First-principles data

AM05+U predicts that MnIn₂O₄ [Fd3̄m] (biaxially strained by -1.5% in the (001) plane) has a largest single-site spin moment (m_max) of 4.584 Bohr magnetons.
In experiments on Li2VSiO5 (P4/nmm), the ordered moment is 0.63 μB (for V, at 1.44 K, by neutron diffraction, on a powder). PBE+U predicts that Li2VSiO5 [P4/nmm] has a largest single-site spin moment (m_max) of 1.030 Bohr magnetons.
r2SCAN meta-GGA gives Mn₂NiTeO₆ [P2₁/c] a largest single-site spin moment (m_max) of 4.540 Bohr magnetons.
PBE+D3(BJ) predicts that MoVS₃Te [P3m1] (biaxially strained by +2.4% in the (0001) plane, cell otherwise fixed) has a largest single-site spin moment (m_max) of 0.625 Bohr magnetons, a strain energy E_s of 13.89 meV/atom and a mean in-plane stress σ_∥ (positive = tensile) of 5.020 GPa.
r2SCAN meta-GGA predicts that V₃MnP₄O₁₆ [Pm] has a largest single-site spin moment (m_max) of 4.420 Bohr magnetons.
DFT (PBEsol) gives CaMn₂Si₄O₁₂ [C2] (remark: doubtful: differences from other cells or methods may come from unequal k-meshes, smearings or other settings) a largest single-site spin moment (m_max) of 3.163 Bohr magnetons.
DFT (PBE) gives Zr₂MnNi₃ [P6₃/mmc] a largest single-site spin moment (m_max) of 2.440 Bohr magnetons.
DFT (PBE) predicts that a sheet of VSSe has a largest single-site spin moment (m_max) of 0.947 Bohr magnetons.
DFT (PBE) predicts that MnB12CAs [Ima2] has a largest single-site spin moment (m_max) of 3.560 Bohr magnetons.
r2SCAN meta-GGA predicts that Zn4V2O9 [P-3c1] has a largest single-site spin moment (m_max) of 0.000 Bohr magnetons.
Experiment gives unstrained NaCrSe2 (R-3m) an ordered moment of 2.3 μB (for Cr, neutron diffraction). PW91 gives NaCrSe2 [R-3m] (+4.5% shear strain between [0001] and [1-100]) a largest single-site spin moment (m_max) of 3.032 Bohr magnetons, a strain energy E_s of 3.461 meV/atom and a shear stress σ_s of 1.196 GPa.
DFT (PBEsol) predicts that LiHFePO₅ [P1̄] (ferromagnetic) has a largest single-site spin moment (m_max) of 3.862 Bohr magnetons.
DFT-LDA predicts that K₂LiOs₂O₆ [R3̄] has a largest single-site spin moment (m_max) of 0.349 Bohr magnetons.
In the lab, unstrained CeCu2Ge2 (I4/mmm) shows an ordered moment of 1.05 μB (for Ce, in an incommensurate, amplitude-modulated structure, at 1.6 K, by neutron diffraction). DFT (PBE) predicts that CeCu₂Ge₂ [I4/mmm] (biaxially strained by +0.75% in the (001) plane) has a largest single-site spin moment (m_max) of 0.588 Bohr magnetons, a strain energy E_s of 0.890 meV/atom and a mean in-plane stress σ_∥ (positive = tensile) of 1.067 GPa.
DFT-LDA predicts that TiF2 [Fm-3m] has a largest single-site spin moment (m_max) of 2.054 Bohr magnetons.
mBJ gives ordered Ni₂Si₀.₅Ge₀.₅O₄ [F4̄3m] a largest single-site spin moment (m_max) of 1.785 Bohr magnetons.